* HgGa<sub>4</sub>P<sub>4</sub>Se in No. 160, with the lattice vectors of HgGa<sub>4</sub>As<sub>4</sub>Se: HSE06 calculated smallest valence-to-conduction band gap at the same k-point 1.059 eV
* ordered Hg<sub>0.4</sub>Zn<sub>0.6</sub>Se<sub>0.8</sub>Te<sub>0.2</sub> in No. 160, biaxially strained by -1% in the (0001) plane: HSE06 atomic volume 26.5 Å³/atom
* La<sub>5</sub>YAu<sub>4</sub>In<sub>2</sub> in No. 107: HSEsol calculated energy gap 0.00 eV
* Ba<sub>4</sub>Sr<sub>2</sub>Te<sub>3</sub>S<sub>3</sub> in No. 8: PBEsol+D3(BJ) (remark: doubtful: it includes the strain energy of another functional's geometry) formation enthalpy -1.96 eV/atom
* MoV<sub>2</sub>S<sub>6</sub> in No. 148, +0.8% uniaxial strain parallel to [11-20]: r2SCAN+rVV10 (remark: without LO-TO splitting) maximum zone-center phonon frequency (no LO-TO splitting) 443 cm-1
* MgPtPd<sub>2</sub> in No. 123: optPBE-vdW (remark: without LO-TO splitting) maximum zone-center phonon frequency (no LO-TO splitting) 248 cm-1
* MoCo<sub>2</sub> in No. 71, biaxially strained by +2% in the (001) plane: r²SCAN atomic volume 12.6 Å³/atom
* ordered Mg<sub>0.8</sub>Zn<sub>0.2</sub>O in No. 139, biaxially strained by +2.4% in the (001) plane: r2SCANh calculated smallest valence-to-conduction band gap at the same k-point 5.184 eV
* rutile GeO<sub>2</sub>: HSE06 calculated smallest valence-to-conduction band gap at the same k-point 3.780 eV [lab value: band gap 4.68 eV (rutile, 10 K, optical absorption)]
* TiRh2Zn in P4/mmm: HSE06 calculated energy gap 0.00 eV
* TiNb5N3 in Cm: r²SCAN mass per unit volume 7.728 g/cm³, mean nearest-neighbour distance 2.131 Å, lattice parameter a 5.254 Å, lattice parameter b 9.191 Å, cell parameter along the c axis 4.935 Å, conventional unit-cell parameter β 91.15 deg
* Ba<sub>2</sub>SrO<sub>3</sub> in No. 71, -1.5% uniaxial strain parallel to [010]: HSE06 calculated smallest valence-to-conduction band gap at the same k-point 3.400 eV